With HSE06, we obtain for orthorhombic ZnSiN2 (Pna21) (shear strain of +1.8% between the [001] and [100] directions) a calculated minimum vertical band gap of 5.155 eV.
Calculations on rocksalt MgSe (+3% biaxial strain parallel to (110)) with M06-HF yield a calculated minimum vertical band gap of 7.566 eV. Experiment gives unstrained MgSe (zinc blende, F-43m) a band gap of 4.05 eV (300 K).
With HISS+SOC, we obtain for Sn3Si5GeC3 (Cm) (+3% biaxial strain parallel to (001)) a calculated minimum vertical band gap of 0.474 eV, a strain energy of 26.77 meV per atom and a half-trace of the in-plane stress tensor (compression negative) of 7.589 GPa.
Calculations on LiRbGeF6 (P312) with PBEsol+U yield a calculated minimum vertical band gap of 6.254 eV.
Calculations on LuSbI6 (C2) with HSE06+D3 yield a calculated minimum vertical band gap of 3.251 eV.
With r2SCAN+D3(BJ), we obtain for MgCaO2 (R-3m) (-2.4% biaxial strain in the (0001) plane, other dimensions held) a calculated minimum vertical band gap of 5.718 eV.
Calculations on CaBa2F6 (Immm) (keeping the Ba2PbF6 lattice) with MS0 yield a calculated minimum vertical band gap of 7.075 eV.
With DD-RSH-CAM, we obtain for TiAg2BeSe4 (I-42m) (keeping the BeAg2TiS4 lattice) a calculated minimum vertical band gap of 2.127 eV.
Calculations on Ga2InB2P5 (R3m) with HSE12s yield a calculated minimum vertical band gap of 0.844 eV and a directional harmonic mean hole mass ⟨1/mh*⟩⁻¹ of 0.337 m0.
With DD-PBE0, we obtain for PtS2Cl6 (P-1) (under 8 GPa) a calculated minimum vertical band gap of 2.962 eV.
With HSE06, we obtain for SnCaTe2 (P4/mmm) a calculated minimum vertical band gap of 0.654 eV.
Calculations on KNO3 (R32) with r2SCAN0 yield a calculated minimum vertical band gap of 6.549 eV.
Calculations on SnSi5 (I-4m2) (+3.6% uniaxial strain along [110], other dimensions held) with r2SCANh yield a calculated minimum vertical band gap of 0.853 eV.
With HSE06, we obtain for BiCuLa2S5 (Ima2) a calculated minimum vertical band gap of 2.347 eV.
Calculations on In3Al2AsSb4 (R3m) (at 2 GPa) with HSE06 yield a calculated minimum vertical band gap of 0.414 eV.
Calculations on La4Ba2SO7 (R3m) (+4.5% biaxial strain parallel to (0001)) with BLYP yield a calculated minimum vertical band gap of 3.360 eV.
With HSE06, we obtain for Al3InP4 (P-4m2) a calculated minimum vertical band gap of 2.285 eV.
Calculations on Zn4SeSPo2 (I-4) (+3% uniaxial strain along [110]) with r2SCAN+SOC yield a calculated minimum vertical band gap of 0.375 eV.
With HSE06, we obtain for Ag2MgSiSe4 (I-4) (keeping the MgAg2SiS4 lattice) a calculated minimum vertical band gap of 2.733 eV.
Calculations on AlGaInSb3 (Cc) with HSE06 yield a calculated minimum vertical band gap of 1.055 eV.
With HSE06, we obtain for AlGa2InSb4 (Cm) a calculated minimum vertical band gap of 0.879 eV.
Calculations on vacancy-ordered double perovskite Cs2ZrBr6 (Fm-3m) with r2SCAN yield a calculated minimum vertical band gap of 3.190 eV. When Cs2ZrBr6 (Fm-3m) is measured, the optical gap is 3.76 eV (nanostructure, UV-visible absorption onset).
Calculations on SrS3 (Aea2) with vdW-DF3-opt2 yield a calculated minimum vertical band gap of 0.874 eV.
With r2SCAN+D3(BJ), we obtain for Cs2CaMgBi2 (P-4m2) a calculated minimum vertical band gap of 1.131 eV.